First-principles data

crystal; space group; case; functional; remark; result; expt.
chalcopyrite copper aluminium disulphide; -; -; PET-OMat-S (machine-learned potential); -; mean atomic volume 18.7 Å3/atom; volume = 18.57 Å³/atom (diffraction)
gamma-lithium iron dioxide; I4₁/amd; (001) face, t_film = 6.3 Å; rigid-ion Morse (force field); not the ground state; specific surface energy 2.21 J/m2; -
Bi2O2Se; I4/mmm; (101) surface, 11.1 Å film; DFT-PBE; -; ionization potential 4.34 eV; Bi2O2Se (I4/mmm): ionisation energy = 5.1 eV (n-type, valence band level)
rhombohedral TaSiC₂; R3m; (11-20) face, t_film = 4.8 Å; MACE-MPA-0 (machine-learned potential); -; specific surface energy 1.77 J/m2; -
tetragonal VMnC; I-4m2; (100) face, t_film = 3.9 Å; DFT-PBEsol; doubtful; electron work function 4.55 eV; -
pyrite ferrous disulfide; -; (001) face, t_film = 8.0 Å; DFT-PBEsol; doubtful; specific surface energy 1.38 J/m2; -
trigonal In₂GaAl₃P₆; P31m; -; WC; -; hole effective mass mh* harmonically averaged over directions 0.304 m0; -
fcc elemental ruthenium; -; point defect Co_{Ru}, substituted fraction x = 1/27; MACE-MPA-0 (machine-learned potential); -; substitution energy E_sub 0.36 eV; -
monoclinic MgCdZn₂O₄; Cm; -; PBE+D3(BJ); -; hole effective mass mh* harmonically averaged over directions 0.563 m0; -
hcp elemental rhodium; -; (10-11) face, t_film = 6.2 Å; SevenNet-0 (machine-learned potential); -; specific surface energy 1.79 J/m2; -
Td-tungsten(IV) telluride; -; point defect I_{Te} (site 3 of 4), substituted fraction x = 1/16; PBE+D3(BJ); -; "unit-cell edge length a 3.499 Å; cell length b 6.253 Å; c-axis lattice parameter 13.75 Å; mean distance between the dopant and its 3 nearest neighbours 2.740 Å; relative change in volume per atom 0.945 %"; -
monoclinic SnPtS₂Se₂; Pm; free-standing 2D crystal, 1 layer thick; PBE+D3(BJ); -; computed direct band gap 1.393 eV; -